With HSE06, we obtain for antifluorite distrontium silicide ((001) plane strained biaxially by -0.8%) a calculated smallest direct gap of 0.720 eV.
With HSE06, we obtain for Ga3AlSb2As2 (space group Pmm2) a calculated smallest direct gap of 0.818 eV and a hole mass (harmonic mean over directions) of 0.128 m_e.
With LDA, we obtain for monoclinic CaGeCl4 (space group C2/m, monoclinic) a calculated smallest direct gap of 3.034 eV.
Calculations on tetragonal Y2ZnGeN4 (space group I-4, tetragonal) (cell parameters taken from Sc2ZnGeN4) with B1WC yield a calculated smallest direct gap of 3.792 eV.
With HSE12s, we obtain for rhombohedral SnZrI6 (space group R-3, rhombohedral) a calculated smallest direct gap of 1.933 eV.
Calculations on Li9NSe3 (space group Pm-3m) (on the lattice of Li9NS3) with DSH yield a calculated smallest direct gap of 3.856 eV.
With HSE06, we obtain for Ba2ZrSnO6 (space group Fm-3m) a calculated smallest direct gap of 5.992 eV. Experimentally, BaZr0.5Sn0.5O3 (alloy, Pm-3m) has a band gap of 4.2 eV (UV-vis diffuse reflectance at room temperature).
With HSE06+D3, we obtain for rhombohedral SiBr3 (disilicon hexabromide) (space group R-3, rhombohedral) (3 GPa) a calculated smallest direct gap of 5.278 eV.
With r2SCAN+D3(BJ), we obtain for rhombohedral Zr3TiS8 (space group R-3m, rhombohedral) (4 GPa) a calculated smallest direct gap of 0.274 eV.
Calculations on rhombohedral NaHS (sodium sulfhydrate) (space group R3m, rhombohedral) with HSEsol yield a calculated smallest direct gap of 4.220 eV.
Calculations on rhombohedral Bi3AsS6 (space group R3m, rhombohedral) with GW (G0W0 from HSE06) yield a calculated smallest direct gap of 0.849 eV.
Calculations on rhombohedral Ga7P3As3Sb (space group R3m, rhombohedral) (+2.4% [0001] uniaxial strain, lateral dimensions fixed) with HSE06 yield a calculated smallest direct gap of 0.343 eV.
Calculations on cubic Sc3AlN4 (space group Pm-3m, cubic) (6 GPa) with WC yield a calculated smallest direct gap of 0.280 eV.
With DD-r2SCANH, we obtain for monoclinic Sc2S3 (discandium trisulfide) (space group C2/m, monoclinic) (-2.25% [010] uniaxial strain, lateral dimensions fixed) a calculated smallest direct gap of 2.440 eV. As measured, unstrained Sc2S3 (Fddd) has a band gap of 2.78 eV.
With HSE06, we obtain for trigonal InAlMo2O8 (space group P-3m1, trigonal) a calculated smallest direct gap of 4.181 eV.
Calculations on monoclinic RbCsI2S6 (space group Pm, monoclinic) with PBE0 yield a calculated smallest direct gap of 2.764 eV.
Calculations on α-AgGaO2 (space group R-3m) (-3% uniaxial strain along [0001]) with r2SCAN yield a calculated smallest direct gap of 2.651 eV. Experiment gives unstrained AgGaO2 (β, cristobalite structure, Pna21) a band gap of 2.18 eV.
Calculations on monoclinic PbCd2ZnSe4 (space group Pm, monoclinic) with PBEsol+D3(BJ) yield a calculated smallest direct gap of 1.191 eV.
With LDA, we obtain for hexagonal BiSeBr (bismuth selenide bromide) (space group P6_3mc, hexagonal) a calculated smallest direct gap of 1.316 eV. Measurements on BiSeBr (Pnma) find a smallest direct gap of 1.54 eV (film, room-temperature photoluminescence peak).
Calculations on Cs2NaTlF6 (space group Fm-3m) with evGW@r2SCAN yield a calculated smallest direct gap of 8.180 eV.
Calculations on RbKMgH4 (space group I4mm) with PBE0 yield a calculated smallest direct gap of 5.439 eV.
Calculations on BaCdBO3F (space group P-6) with r2SCAN+D3(BJ)-ATM yield a calculated smallest direct gap of 4.099 eV.
With PBEsol, we obtain for Mg2AgAlTe4 (space group I-42m) a calculated smallest direct gap of 1.663 eV.
Calculations on In3Ga2Al2As7 (space group I-4m2) with HSE06 yield a calculated smallest direct gap of 1.114 eV.
Calculations on NaLi2AcP2 (space group P-3m1) (-4.5% biaxial strain in the (0001) plane) with LDA yield a calculated smallest direct gap of 0.803 eV.
With HISS, we obtain for tetragonal Fr4Na4Te3Se (space group I4mm, tetragonal) a calculated smallest direct gap of 2.814 eV.
With DD-RSH-CAM, we obtain for tetragonal Ba4Cl3FAt4 (space group I-42m, tetragonal) a calculated smallest direct gap of 5.100 eV.
Calculations on rhombohedral B2AsSb (space group R3m, rhombohedral) (uniaxial strain ∥ [1-100]: +3%) with r2SCAN yield a calculated smallest direct gap of 1.103 eV.
Calculations on rhombohedral KBrF6 (potassium hexafluorobromate(V)) (space group R-3m, rhombohedral) with DD-RSH-CAM yield a calculated smallest direct gap of 7.959 eV.
With LC-ωPBE, we obtain for cubic AlN (aluminium nitride) (space group Fm-3m, cubic) ((001) plane strained biaxially by -0.5%) a calculated smallest direct gap of 13.17 eV. In experiments on AlN (F-43m), the smallest direct gap is 5.93 eV (film, spectroscopic ellipsometry).
With MN15, we obtain for tetragonal Zn2SnGeP4 (space group I-4, tetragonal) a calculated smallest direct gap of 3.200 eV.
Calculations on monoclinic Ag2HgGeS3Te (space group Cm, monoclinic) ((001) plane strained biaxially by +3%) with GW (G0W0 from r2SCAN) (remark: doubtful) yield a calculated smallest direct gap of 0.652 eV.